Calculated properties

NbS4Ta (R3m) / LDA / ΔHf: -1.41 eV per atom
Co6InNi (P4/mmm) / PBEsol / incompressibility: 198 GPa
RhSn2 (I4/mcm), +1% biaxial strain in the (001) plane / r2SCAN / strain component in the direction normal to (001): -0.837 %
CdS5Se3Zn7 (P3m1) / HLE16 / effective mass of electrons: 0.26 m_0
BaMoS3 (Pm-3m) / PET-MAD-S 1.6 (machine-learned potential) (remark: without LO-TO splitting) / ω_max(Γ): 361 cm^-1
CdCsKPb (Ama2) / HSE06 / computed minimum vertical band gap: 0.703 eV
Fe6PtPd (Fm-3m), +1.5% uniaxial strain along [001] / mBEEF / magnetic moment: 2.30 Bohr magnetons per atom
Zr2Au2Al3Ga (Fmmm) / r2SCAN / ΔHf: -0.60 eV per atom
Au2Nb (P6/mmm) / PBEsol / cell volume per atom: 16.8 Å3/atom; vs experiment: volume 16.69 Å³/atom (diffraction)
Al3Fe5 (Im-3m), biaxially strained by -1% in the (001) plane / LDA / cell volume per atom: 10.7 Å3/atom
Ge13SiSn2 (P3m1) / PET-OMat-S (machine-learned potential) / lowest zone-center optical phonon frequency (negative if imaginary): 26.34 cm^-1
InNb8 (I4/mmm) / PBEsol (remark: without LO-TO splitting) / ω_max(Γ): 235 cm^-1
GaO2SbSe (P4mm), biaxially strained by -0.75% in the (001) plane / PBEsol+D3(BJ) / cell volume per atom: 16.0 Å3/atom
HfPtO4 (I41md) / r²SCAN+D3(BJ) / ΔHf: -2.23 eV per atom
C8H10N14O4 (P-1), biaxially strained by -2% in the (001) plane / HSE06+D3 / longest H bond length in the first coordination shell: 1.085 Å
GeO5Pb3 (P-43m) / MACE-MPA-0 (machine-learned potential) / ΔHf: -1.39 eV per atom
Al4CdY (F-43m) / r2SCAN / mass per unit volume: 4.337 g/cm3 / mean NN distance: 2.912 Å / unit-cell parameter a: 7.795 Å / mean bond length between the Cd site and its 16 nearest neighbours: 3.268 Å
Ca2Cd4Zn3Ga (P-4m2) / MACE-MPA-0 (machine-learned potential) / C44: 5.12 GPa / Poisson's ratio (Voigt–Reuss–Hill average): 0.416 / polycrystalline P-wave velocity: 2.966 km s⁻¹ / vt (polycrystal): 1.126 km s⁻¹ / θD^el: 133.9 K
C2F2O4Xe (C2/m), at a pressure of 1.5 GPa / HSE06+D3(BJ) / lowest zone-center optical phonon frequency (negative if imaginary): 63.97 cm^-1
Ag2IrSc4Zn (R-3m), at a pressure of 12 GPa / HSE06 / N(E) within ~0.2 eV of EF: 0.509 states/eV per atom
Sc4N2Te3 (Pnma), +1.5% uniaxial strain along [100] / r²SCANh / computed band gap: 1.79 eV
AsCo3O8 (R-3m), at a pressure of 20 GPa / LDA / N(E) within ~0.4 eV of EF: 0.697 states/eV per atom / spin polarisation of the electronic states near the Fermi level: -59.74 % / maximum site-projected spin moment: 0.526 Bohr magnetons
rubidium calcium hydride (RbCaH3) (Pm-3m), biaxially strained by +0.8% in the (001) plane / HSE03 / computed minimum vertical band gap: 4.214 eV / total energy per atom referenced to zero strain: 0.335 meV per atom / average in-plane stress (tensile positive): 0.457 GPa
ThSi2-type yttrium disilicide (I41/amd) / LDA / cell volume per atom: 18.3 Å3/atom; vs experiment: YSi2 (P6/mmm): volume 17.71 Å³/atom (diffraction)